1. B1 barium selenide (001), thickness t = 16.7 Å: PBE+D3 theoretical VBM–CBM gap 1.94 eV; vs measured: bulk BaSe (NaCl structure, Fm-3m): band gap = 3.42 eV (2 K, indirect, X-Gamma)
2. SnPt2Se6 [R-3], neutral Pt-on-Se antisite, 36-atom cell: optB88-vdW near-Fermi-level density of states (DOS, window half-width ≈ 0.4 eV) 0.190 states/eV per atom
3. rhombohedral TlSbPBr [#160]: PET-OMat-S (machine-learned potential) polycrystalline shear modulus in the Voigt-Reuss-Hill approximation 11.21 GPa, Young's modulus (Voigt–Reuss–Hill average) 29.25 GPa, C11 49.15 GPa, C12 16.97 GPa, C13 18.89 GPa, C33 26.74 GPa
4. monoclinic PtPdSi2 (010) [#11], thickness t = 5.3 Å: GGA-PBE near-Fermi-level density of states (DOS, window half-width ≈ 0.2 eV) 0.439 states/eV per atom
5. tetragonal Mn2FeNi [#99]: MEAM (force field) lowest zone-center optical phonon frequency (negative if imaginary) 111.9 1/cm
6. silver (Ag), Au substitutional (AuAg), dopant: Au, 6.25%: GGA-PBE near-Fermi-level density of states (DOS, window half-width ≈ 0.4 eV) 0.268 states/eV per atom
7. rhombohedral GaAlNP (11-20) [#160], thickness t = 8.6 Å: PET-MAD-S 1.6 (machine-learned potential) surface energy per unit area 0.51 J m-2
8. orthorhombic ScAlCS [#25], neutral Al on the Sc site (AlSc), 32 atoms per supercell: GGA-PBE (remark: doubtful: the result may have an error that comes from the set-up or the analysis) average outward displacement of the defect's nearest neighbors -0.106 Å
9. antiperovskite Sc3InC [Pm-3m]: r2SCAN meta-GGA volume 18.7 Å³ per atom
10. ReSTe [I-4m2], neutral Re-on-S antisite, 24-atom cell, from the pure elements: WC (remark: doubtful: it includes the strain energy of another functional's geometry) formation energy E_f 5.58 eV
11. triclinic Sb2SeTe2 [#1], neutral O interstitial (O(i)), 30 atoms per supercell, pure elements as reference: r²SCAN+D3(BJ) formation energy E_f -0.85 eV
12. TiCu, (001) film, around 12 angstroms thick, outermost titanium swapped out for zirconium: GGA-PBEsol near-Fermi-level density of states (DOS, window half-width ≈ 0.2 eV) 0.951 states/eV per atom, maximum atom-resolved spin moment 0.000 μB
13. orthorhombic ordered Ga0.8Al0.2Sb [#44]: r2SCAN meta-GGA a-axis lattice constant 4.350 Å, lattice parameter b 21.73 Å, cell length c 6.136 Å, crystallographic density D_x 5.238 g/cm³, mean nearest-neighbour distance 2.658 Å, closest atom–atom distance 2.656 Å
14. orthorhombic ordered W0.5Mo0.5Se2 [#59], sheet, N = 2 layers: DFT-LDA theoretical VBM–CBM gap 1.11 eV; vs measured: W0.5Mo0.5Se2 (monolayer, P63/mmc): optical gap = 1.65 eV (monolayer, 12 K, photoluminescence)
15. rhombohedral ordered GaSe0.5S0.5 [#160], sheet, N = 2 layers: PBE+D3(BJ) theoretical direct band gap 1.725 eV
16. tetragonal ordered Mg0.5Cd0.5GeAs2 [#82]: r2SCAN meta-GGA harmonic average of the effective mass of holes over crystal directions 0.136 m₀, highest phonon frequency at q = 0 for the cell used in the calculation 294.5 1/cm, mixing energy relative to CdGeAs2 and MgGeAs2 in the I-42d structure -1.133 meV/atom
17. monoclinic ordered FeTe1.5S0.5 [#6]: r2SCAN meta-GGA (remark: doubtful: it includes the strain energy of another functional's geometry) E_form -0.08 eV/atom
18. orthorhombic YTlBr4 (010) [#65], thickness t = 10.5 Å: GGA-PBE CBM depth below vacuum 3.50 eV
19. NiAs-type SnCu (10-10), thickness t = 7.1 Å: DFT-LDA mean nearest-neighbour distance 2.507 Å, film thickness (nucleus to nucleus) 5.337 Å, closest atom–atom distance 2.442 Å
20. wurtzite silicon carbide, Bi-on-Si substitution (BiSi), sublattice concentration 1/18: r²SCAN+D3(BJ) (remark: doubtful) net spin magnetic moment per cell 0.926 μB
21. rhombohedral ordered Al0.5In0.5GaO3 [#146], neutral O vacancy (VO) (site 1 of 2), 40 atoms per supercell, pure elements as reference: r2SCAN meta-GGA formation energy E_f 4.54 eV
22. ordered Zr0.5Ti0.5SeTe, I-on-Se substitution (ISe) (next to 2 Ti and 1 Zr) in a sheet, dopant: I, 25%: rSCAN near-Fermi-level density of states (DOS, window half-width ≈ 0.4 eV) 0.418 states/eV per atom
23. pyrite-type PtP2 [Pa-3], (001) surface, 8.6 Å film: GGA-PBEsol work function Φ 5.28 eV
24. cubic NiCu2 (311) [#225], thickness t = 11.4 Å: r2SCAN meta-GGA (remark: doubtful: it includes the strain energy of another functional's geometry) surface energy per unit area 1.75 J m-2